{"formula": "CrC7O5NHF2", "sg": "P-1, #2", "measured": "volume = 13.96 Å³/atom (128 K, diffraction)", "xc": "r2SCAN+rVV10", "mean atomic volume [A^3/atom]": 13.1}
{"formula": "Al2SbAsO8", "sg": "P2", "xc": "r2SCAN+rVV10", "theoretical density [g cm⁻³]": 5.60, "energy relative to competing phases [meV/atom]": 32, "atomisation energy per atom [eV per atom]": 5.29}
{"formula": "RbKHf6Ti9C12O6", "sg": "P-6c2, #188", "xc": "r2SCAN meta-GGA", "rigidity modulus [GPa]": 96, "Young's modulus E [GPa]": 240}
{"formula": "In3AlO6", "sg": "R-3, #148", "case": "pH: 7", "xc": "a Pourbaix diagram (r2SCAN, with tabulated energies of ions and oxides)", "ΔG_pbx (pH 7, 1.23 V) [eV per atom]": 0.06, "fraction of atoms, not counting oxygen and hydrogen, that pass into solution or the gas phase at pH 7 and a potential of 1.23 V [%]": 0.00, "PBR based on oxygen-containing solid products (pH 7, 1.23 V)": 2.0}
{"formula": "CaFeSiO5", "sg": "C2/c, #15", "xc": "r2SCAN meta-GGA", "bulk modulus [GPa]": 133}
{"formula": "Mg3Zn15Ge2F40", "sg": "P1", "xc": "HSE06 hybrid DFT", "E_form [eV per atom]": -2.61}
{"formula": "Ni3Pt7B", "sg": "Cmcm, #63", "xc": "r2SCAN meta-GGA", "maximum local moment m_max [Bohr magnetons]": 1.06, "magnetisation μ_0M [T]": 0.34, "Fermi-level spin polarization magnitude [%]": 39, "FM stabilisation energy against the most favourable competing order [meV per magnetic atom]": 7}
{"formula": "Pt2Cu", "sg": "C2/m, #12", "case": "(100) slab", "xc": "r2SCAN+rVV10", "surface energy [J m-2]": 2.05}
{"formula": "Ga2Ti4N3", "sg": "R-3m, #166", "case": "(0001) slab", "xc": "r2SCAN meta-GGA", "surface energy [J m-2]": 1.39}
{"formula": "CuBe3AlO5", "sg": "R3m, #160", "case": "(10-11) slab", "xc": "r2SCAN meta-GGA", "remark": "may be polar", "surface energy [J m-2]": 1.55}
{"formula": "parascandolaite (KMgF3)", "xc": "a hybrid's calculation of manganese's light (HSE06 ΔSCF on r2SCAN+U's structure, scaled to measurement)", "Mn²⁺ photoluminescence (PL) energy [eV]": 2.1}
{"formula": "Mn3P", "sg": "I-4", "measured": "density = 6.7 g/cm³", "xc": "r2SCAN meta-GGA", "theoretical density [g cm⁻³]": 6.20, "energy relative to competing phases [meV/atom]": 24, "atomisation energy per atom [eV per atom]": 3.66, "N(E_F) [per eV per atom]": 0.60}
{"formula": "CdZn6O7", "sg": "R3", "xc": "HSE06 hybrid DFT", "calculated smallest valence-to-conduction band separation at the same k-point [eV]": 2.08, "theoretical density [g cm⁻³]": 5.87, "energy relative to competing phases [meV/atom]": 23}
{"formula": "ZnSeO3", "sg": "Pnma", "measured": "ZnSeO3 (α): formation enthalpy = -636.8 kJ/mol, or -1.32 eV/atom (298 K, approximate, derived from dissolution enthalpy, acid solution calorimetry)", "xc": "HSE06 hybrid DFT", "E_form [eV per atom]": -1.05}
{"formula": "W7Tc5Zn2Si22", "sg": "Cmmm, #65", "xc": "r2SCAN meta-GGA", "mean atomic volume [A^3/atom]": 13.2}
{"formula": "CaBe8N6", "sg": "I-4", "xc": "r2SCAN meta-GGA", "E_form [eV per atom]": -1.02}
{"formula": "Nb4Te3Br5", "sg": "P1", "xc": "r2SCAN+D4", "magnetic moment per atom [μB per atom]": 0.00}
{"formula": "W2N3", "sg": "P63/mcm", "case": "(11-22) surface", "xc": "r2SCAN meta-GGA", "surface energy [J m-2]": 2.51}
{"formula": "Cr2ZrTe4", "sg": "P-3m1", "xc": "r2SCAN+rVV10", "bulk modulus [GPa]": 42}
{"formula": "ZnBeSe2", "sg": "I-42d", "xc": "r2SCAN meta-GGA", "mean atomic volume [A^3/atom]": 19.8}
{"formula": "Li2ZnSiSe4", "sg": "I-42m, #121", "case": "(101) slab, against: water", "xc": "band alignment (HSE06, as a correction to r2SCAN+rVV10)", "remark": "about 1.9 eV less on a face of like energy", "VBM offset below the O₂/H₂O redox level at pH 7 (HSE06) [eV]": 1.15}
{"formula": "CaMgMnO4", "sg": "Pmc21", "case": "ion: Ca, by: vacancy, directions: 1", "xc": "a search for hops corrected in HSE06 (with a learned potential, which alone relaxed some or all structures)", "remark": "here with no correction for the supercell's size", "activation energy for calcium migration by the vacancy mechanism along the most favourable path, calculated with HSE06 [eV]": 0.62}
{"formula": "TaPd3H", "sg": "I4mm", "xc": "r2SCAN meta-GGA", "mean atomic volume [A^3/atom]": 12.7}
{"formula": "InAsO4", "sg": "Cmcm", "xc": "r2SCAN meta-GGA", "mean atomic volume [A^3/atom]": 13.1}
{"formula": "Zr2GaSi3", "sg": "Amm2, #38", "xc": "r2SCAN meta-GGA", "mean atomic volume [A^3/atom]": 17.0}
{"formula": "HgZn3Te4", "sg": "P-43m, #215", "xc": "r2SCAN meta-GGA", "calculated E_gap [eV]": 1.09}
{"formula": "GdV3O6", "sg": "C2/m, #12", "xc": "r2SCAN meta-GGA", "calculated E_gap [eV]": 0.43}
{"formula": "Zr2Cu2As3", "sg": "R-3m", "case": "(0001) surface", "xc": "r2SCAN meta-GGA", "workfunction [eV]": 4.90}
{"formula": "Cs2BiInS4", "sg": "P2/c, #13", "case": "(010) slab", "xc": "r2SCAN+rVV10", "surface energy [J m-2]": 0.30}
{"formula": "Zr2Fe3Ni", "sg": "Pmma, #51", "case": "(012) slab", "xc": "r2SCAN meta-GGA", "surface energy [J m-2]": 2.27}
{"formula": "ThPt12", "sg": "Immm, #71", "xc": "r2SCAN meta-GGA", "mean atomic volume [A^3/atom]": 17.1}
{"formula": "α-LiGaO2", "measured": "LiGaO2 (Pna21): band gap = 5.6 eV (powder, optical band gap)", "xc": "an optimally tuned hybrid with spin-orbit coupling", "calculated E_gap [eV]": 6.96}